DFT results

1. szomolnokite (FeSO4·H2O) (space group C2/c): HSEsol theoretical direct gap E<sub>g</sub>^dir 4.12 eV
2. rock-salt AgBr (space group Fm-3m): HSE06+D3 theoretical direct gap E<sub>g</sub>^dir 3.93 eV; vs measured: AgBr (phase not stated): smallest direct gap 4.44 eV (4.2 K, exciton peak plus binding energy, optical absorption)
3. niobium(V) iodide (NbI<sub>5</sub>) (space group P-1, No. 2): BEEF-vdW volume per atom 46.6 Å³/atom; vs measured: volume 37.95 Å³/atom (diffraction)
4. MnCoNiLi<sub>3</sub>O<sub>6</sub> (space group C2, No. 5): vdW-DF2 heat of formation -1.91 eV/atom
5. forsterite (dimagnesium silicate) (space group Pnma, No. 62): RPBE polycrystalline shear modulus G 67.8 GPa, polycrystalline Young's modulus E 168 GPa, aggregate Poisson's ratio 0.241, single-crystal elastic constant C11 170 GPa, single-crystal elastic constant C12 61.7 GPa, single-crystal elastic constant C13 52.9 GPa; vs measured: shear modulus 81 GPa (olivine, 298 K), Young's modulus 198 GPa (296 K, from the bulk modulus and Poisson's ratio measured by Chung), Poisson's ratio 0.247 (forsterite, polycrystal, 298 K, nonporous synthetic aggregate)
6. tetragonal trizinc diphosphide: LAK lattice parameter along the a axis 8.128 Å, lattice constant c 11.481 Å; vs measured: a = 8.113, c = 11.473 Å (tetragonal)
7. K<sub>2</sub>Mn(SO<sub>4</sub>)<sub>2</sub>·2H<sub>2</sub>O (space group P-1, No. 2): BLYP heat of formation -1.42 eV/atom; vs measured: K2Mn(SO4)2(H2O)2 (phase not stated): formation enthalpy -743.7 kcal/mol (298 K)
8. witherite (barium carbonate) (space group Pnma, No. 62): DFT (PBEsol) heat of formation -2.36 eV/atom; vs measured: formation enthalpy -1216.3 kJ/mol (witherite, 298 K)
9. InBiBa<sub>2</sub>S<sub>5</sub> (space group Cmc2<sub>1</sub>, No. 36): r2SCAN0 lattice parameter along the a axis 4.168 Å, b 18.445 Å, lattice constant c 12.892 Å; vs measured: a = 4.253, b = 18.252, c = 12.685 Å (293 K, diffraction, on the paper's own axes)
10. molybdenum(III) sulfide (Mo<sub>2</sub>S<sub>3</sub>) (space group P2<sub>1</sub>/m, No. 11): DFT (PBEsol) heat of formation -0.82 eV/atom; vs measured: formation enthalpy -387 kJ/mol (298 K)
11. bismuthinite (bismuth sulphide): DFT (PBEsol) single-crystal elastic constant C33 70.7 GPa, single-crystal elastic constant C44 33.9 GPa, single-crystal elastic constant C66 10.6 GPa
12. galena (lead monosulfide): revPBE heat of formation -0.51 eV/atom; vs measured: formation enthalpy -100.4 kJ/mol (298 K)
13. ruthenia (RuO<sub>2</sub>) (space group P4<sub>2</sub>/mnm, No. 136): hybrid DFT (HSE06) (remark: in its own antiferromagnetic order) magnetic moment 0.00 μB/atom
14. bcc elemental chromium: r2SCAN0 spin moment of chromium 3.38 μB; vs measured: ordered moment 0.62 μB (for Cr)
15. sillenite Bi<sub>12</sub>GeO<sub>20</sub>: HSEsol theoretical direct gap E<sub>g</sub>^dir 3.94 eV
16. sodium lutetium sulfide (NaLuS<sub>2</sub>) (space group R-3m, No. 166): DFT (PBEsol) volume per atom 21.2 Å³/atom; vs measured: volume 21.69 Å³/atom (300 K, diffraction)
17. rhombohedral elemental sulfur (space group R-3, No. 148): r2SCANh theoretical direct gap E<sub>g</sub>^dir 3.15 eV
18. phenakite (beryllium orthosilicate): DFT (r2SCAN) theoretical E<sub>g</sub> 6.69 eV; vs measured: band gap 8.5 eV (single crystal, 300 K, estimate from VUV reflection and luminescence excitation spectra)
19. perovskite KNiF3 (space group Pm-3m): revPBE+D3 lattice parameter along the a axis 4.064 Å; vs measured: a = 4.013 Å (perovskite, cubic perovskite cell)
20. potassium lead chloride (KPb<sub>2</sub>Cl<sub>5</sub>) (space group P2<sub>1</sub>/c, No. 14): DFT (LDA) theoretical E<sub>g</sub> 3.44 eV; vs measured: band gap 4.79 eV (monoclinic)
21. TiCo<sub>2</sub>Si (space group Fm-3m, No. 225): revPBE+D3 spin moment of cobalt 1.00 μB, spin moment of titanium 0.02 μB
22. NiSO<sub>4</sub>·H<sub>2</sub>O (space group C2/c, No. 15): vdW-DF2 lattice parameter along the a axis 6.981 Å, b 7.760 Å, lattice constant c 7.584 Å, β 116.87 deg; vs measured: a = 6.829, b = 7.605, c = 7.463 Å (monoclinic kieserite type (alpha), single crystal, 293 K, C2/c setting, single-crystal XRD, on the paper's own axes)
23. rock-salt VN (space group Fm-3m): BLYP heat of formation -0.89 eV/atom; vs measured: formation enthalpy -217.2 kJ/mol (298 K)
24. cubic Laves phase Rh<sub>2</sub>Ho: B3LYP lattice parameter along the a axis 7.547 Å; vs measured: a = 7.426 Å (C15 Cu2Mg type)